Calculated properties

Q: What does DFT-r2SCAN give for Ca₃ZnN₄ (P4/mmm)?
A: The largest atomic moment is 0.25 μB, the magnetisation is 0.00 T, the size of the spin polarisation at Fermi level is 0.0 % and the lead of parallel spins over the best other order is -45 meV per magnetic atom.

Task: estimate the DFT-PBE result for CeCuAs2 (P4/nmm).
Answer: largest atomic moment 0.48 μB, magnetisation 0.00 T, size of the spin polarisation at Fermi level 0.0 % and lead of parallel spins over the best other order -1 meV per magnetic atom

Q: What does r2SCAN+U+rVV10 give for CuNiBr₄ (P2₁)?
A: The largest atomic moment is 1.62 μB, the magnetisation is 0.00 T and the lead of parallel spins over the best other order is -2.5 meV per magnetic atom.

Q: What does DFT-r2SCAN give for YMnGe (P4/nmm)?
A: The largest atomic moment is 3.78 μB, the magnetisation is 0.00 T, the size of the spin polarisation at Fermi level is 0.0 % and the lead of parallel spins over the best other order is -115 meV per magnetic atom.

Task: estimate the r2SCAN+U result for Mn₂O₃ (C2/c).
Answer: largest atomic moment 3.35 μB, magnetisation 0.00 T and lead of parallel spins over the best other order -30 meV per magnetic atom
Experimentally, Mn2O3 (Pbca) has an ordered moment of 4.2 μB (for Mn, 2 K, neutron powder diffraction).

Q: What does DFT-PBE give for Gd₂MgMnO₆ (P2₁/c)?
A: The largest atomic moment is 6.79 μB, the magnetisation is 0.00 T and the lead of parallel spins over the best other order is -9 meV per magnetic atom.

Task: estimate the DFT-r2SCAN result for MgFe3O6 (R3).
Answer: largest atomic moment 3.65 μB, magnetisation 0.47 T, size of the spin polarisation at Fermi level 100 % and lead of parallel spins over the best other order -209 meV per magnetic atom

Task: estimate the DFT-HSE06 result for monoclinic CaFeO₃.
Answer: largest atomic moment 3.84 μB and magnetisation 0.00 T
As measured, it has an ordered moment of 3.5 μB (for Fe, the larger of two sites' moments, by neutron diffraction).

Task: estimate the r2SCAN+U+rVV10 result for Rb2MnF5 (P4/mmm).
Answer: largest atomic moment 3.28 μB, magnetisation 0.00 T and lead of parallel spins over the best other order -45 meV per magnetic atom
In experiments on it, the ordered moment is 3.3 μB (for Mn, neutron powder diffraction).

Q: What does DFT-r2SCAN give for brownmillerite Ca₂FeAlO₅?
A: The largest atomic moment is 3.56 μB, the magnetisation is 0.00 T and the lead of parallel spins over the best other order is -169 meV per magnetic atom.

Task: estimate the DFT-r2SCAN result for RbEuNb₂O₆ (Fm3̄m).
Answer: largest atomic moment 6.78 μB, magnetisation 0.60 T, size of the spin polarisation at Fermi level 16 % and lead of parallel spins over the best other order 1 meV per magnetic atom

Task: estimate the DFT-r2SCAN result for Mo₂CrB₂ (P4/mbm).
Answer: largest atomic moment 0.90 μB and size of the spin polarisation at Fermi level 0.0 %

Task: estimate the r2SCAN+rVV10 result for UCI (C2/m).
Answer: largest atomic moment 1.75 μB, magnetisation 0.00 T and lead of parallel spins over the best other order -36 meV per magnetic atom

Task: estimate the r2SCAN+rVV10 result for Ni₂PdBr₆ (P2/m) (remark: the magnetic order is undecided).
Answer: largest atomic moment 1.53 μB, magnetisation 0.21 T and lead of parallel spins over the best other order 0.0 meV per magnetic atom

Task: estimate the DFT-r2SCAN result for SrFe2P4 (I4/mmm).
Answer: largest atomic moment 0.60 μB, magnetisation 0.00 T, size of the spin polarisation at Fermi level 0.0 % and lead of parallel spins over the best other order -6 meV per magnetic atom

Q: What does r2SCAN+U give for beta-LiVO(AsO₄)?
A: The largest atomic moment is 0.72 μB, the magnetisation is 0.00 T and the lead of parallel spins over the best other order is -2 meV per magnetic atom.

Q: What does r2SCANh give for MoF3 (R-3c)?
A: The largest atomic moment is 1.71 μB, the magnetisation is 0.00 T and the lead of parallel spins over the best other order is -35 meV per magnetic atom.
Experimentally, it has an ordered moment of 3 μB (rhombohedral VF3 type, for Mo, approximate, neutron diffraction).

Task: estimate the r2SCAN+rVV10 result for CoMnO₃ (R3̄).
Answer: largest atomic moment 2.46 μB, magnetisation 0.00 T and lead of parallel spins over the best other order -115 meV per magnetic atom
Experimentally, it has a saturation magnetisation of 0.161 T (ilmenite, 298 K).

Q: What does r2SCAN+U give for MnPtF6 (R-3)?
A: The largest atomic moment is 4.20 μB, the magnetisation is 0.00 T and the lead of parallel spins over the best other order is -6 meV per magnetic atom.

Task: estimate the DFT-r2SCAN result for K₂Na₂Gd₄Nb₂O₁₃ (C2/c).
Answer: largest atomic moment 6.87 μB, magnetisation 0.00 T and lead of parallel spins over the best other order -2 meV per magnetic atom

Task: estimate the r2SCAN+U result for FeZrF₆ (P1̄).
Answer: largest atomic moment 3.48 μB, magnetisation 0.00 T and lead of parallel spins over the best other order 0.0 meV per magnetic atom

Task: estimate the r2SCAN+rVV10 result for Rb₅Fe₂O₃Br₅ (R3̄m).
Answer: largest atomic moment 3.36 μB, magnetisation 0.00 T and lead of parallel spins over the best other order -555 meV per magnetic atom

Task: estimate the DFT-r2SCAN result for Li₃MgNi₄O₈ (P2/m) (remark: the magnetic order is undecided).
Answer: largest atomic moment 1.57 μB, magnetisation 0.42 T, size of the spin polarisation at Fermi level 100 % and lead of parallel spins over the best other order 0.0 meV per magnetic atom

Task: estimate the DFT-PBE result for FeRu3Ir4 (Cmmm).
Answer: largest atomic moment 2.46 μB, magnetisation 0.00 T, size of the spin polarisation at Fermi level 0.0 % and lead of parallel spins over the best other order -105 meV per magnetic atom